At the r2SCAN level, ordered CdSnAs0.5P1.5 (space group C2) shows a ρ of 4.99 g cm⁻³, a formation energy ΔE_cp relative to the most competing phases of 2 meV atom⁻¹ and a cohesion energy of 2.89 eV atom⁻¹.
According to r2SCAN, B2 PtSc (space group Pm-3m) has a shear elastic modulus of 45 GPa and a Young modulus of 122 GPa.
At the r2SCAN+rVV10 level, C6H6O8N4 (space group P2_1/c) shows an E_form of -0.35 eV atom⁻¹.
At the r2SCAN+DMFT at 600 K with U = 8.9 eV level, SrV2O5 (space group Pmmn) (u: 8.9, double counting: following, bands: r2scan, kelvin: 600) shows a relative DMFT spectral weight of the magnetic ions at the poorer gap edge (taken as 0 for no gap or a gap set by a wide band) of 83 %.
At the r2SCAN+U level, Sr2CoSi2O7 (space group P-421m) shows a ρ of 4.01 g cm⁻³ and a formation energy ΔE_cp relative to the most competing phases of -17 meV atom⁻¹.
At the r2SCAN level, Hf2N3Y (space group P-3m1) shows an E_form of -1.94 eV atom⁻¹.
According to r2SCAN, a wurtsalt N2ZnZr(10-11) slab has a surface formation energy of 1.40 J/m².
According to r2SCAN, an AgHf2Pd3Zr6(106) slab (space group P4/mmm) has a surface formation energy of 1.65 J/m².
At the r2SCAN+rVV10 level, Se6Sn5 (space group C2/m) shows a volume per atom of 27.7 Å3/atom.
According to an independent-particle absorption spectrum (r2SCAN+rVV10, shifted to HSE06's gap), Ag4F5Na (space group I4/m) (gap: HSE06, wavelength: 589, thickness: 500) has a theoretical optical absorption edge minus bandgap of 0.15 eV, a refractive index at a wavelength of 589 nm of 2.15 and a 589 nm birefringence of 0.088.
According to r2SCAN, AsBrLi6O5 (space group F-43m) has an E_form of -2.00 eV atom⁻¹.
At the r2SCAN+rVV10 level, BiSb2Te4 (space group R-3m) shows a theoretical band gap of 0.00 eV.
At the the RPA on formation and cohesion (on r2SCAN's orbitals) level, Ca5H2O6 (space group P-3m1) shows an E_f (RPA) of -2.75 eV atom⁻¹ and a cohesive energy in the random-phase approximation of 4.84 eV atom⁻¹.
According to r2SCAN, AlCaHSi (space group P3m1) has a volume per atom of 17.4 Å3/atom.
According to r2SCAN, MoReTa2 (space group Fm-3m) has an E_form of -0.39 eV atom⁻¹.
At the r2SCAN+rVV10 level, the (112) surface of Cu2Te3 (space group C2/m) shows a WF of 4.99 eV.
At the r2SCAN level, an Ag6F12Mg(21-31) slab (space group R-3) shows a surface formation energy of 0.32 J/m².
According to HSE06, Sr2GaTaO6 (space group I4/m) has a theoretical minimum vertical gap between the valence and conduction bands of 5.69 eV and a theoretical band gap including spin-orbit coupling of 5.59 eV.
According to r2SCAN, TaPtSi (space group Pnma) has a volume per atom of 15.1 Å3/atom.
At the r2SCAN level, Au2Y5 (space group C2/c) shows an E_form of -0.58 eV atom⁻¹.
At the r2SCAN level, CuNi3 (space group I4/mmm) shows a shear elastic modulus of 88 GPa and a Young modulus of 232 GPa.
According to the RPA on the volume (on r2SCAN's orbitals), BHf5N4 (space group I4/m) has a RPA equilibrium volume of 11.90 Å3/atom.
According to r2SCAN, FeSn (space group P4/mmm) has a maximum local magnetic moment of 2.37 Bohr magnetons, a μ_0M_s of 0.00 T, an absolute value of the spin polarization at E_F of 0.00 % and a ferromagnetic stabilization energy relative to the lowest competing magnetic order of -89 meV per magnetic atom. As measured, FeSn (hexagonal, P6/mmm) has an ordered moment of 1.5 μB (for Fe, neutron diffraction).
At the r2SCAN level, Fe3Ni12Zn (space group P4/mmm) shows a bulk modulus B_0 of 206 GPa.
At the r2SCAN level, the (111) surface of Rb2VO3 (space group Cmcm) shows a surface formation energy of 0.36 J/m².
According to r2SCAN+U, iron monoxide (FeO) (space group C2/c) has a bulk modulus B_0 of 162 GPa. Measurements on FeO (wüstite, Fm-3m) find a bulk modulus of 153 GPa (298 K, isothermal, K' fixed at 4).
According to r2SCAN+U+rVV10, Ba2CuLa4O10Pt (space group Cmmm) has a shear elastic modulus of 56 GPa and a Young modulus of 147 GPa.
According to r2SCAN, Co2TiSi (space group Fm-3m) has a bulk modulus B_0 of 218 GPa.
According to r2SCAN+rVV10, an ordered Mg0.25Hg0.25Cd0.5Se(102) slab (space group I-42m) has an ionisation energy of 6.00 eV.
At the r2SCAN level, GeMn3O6 (space group R3) shows a bulk modulus B_0 of 183 GPa.
At the r2SCAN level, CRe2 (space group P6_3/mmc) shows a bulk modulus B_0 of 426 GPa. As measured, it has a bulk modulus of 405 GPa (powder XRD under compression).
According to PBEsol+Gutzwiller, Mo3N4Zr (space group Pm-3m) (bands: pbesol) has a quasiparticle mass renormalisation m*/m_DFT within the Gutzwiller approximation (GA) of 1.07, a γ per f.u. (Gutzwiller) of 12.4 mJ/(mol K²) and a r.m.s. on-site magnetic moment per Cartesian component at the largest-moment site (Gutzwiller method) of 1.634 Bohr magnetons.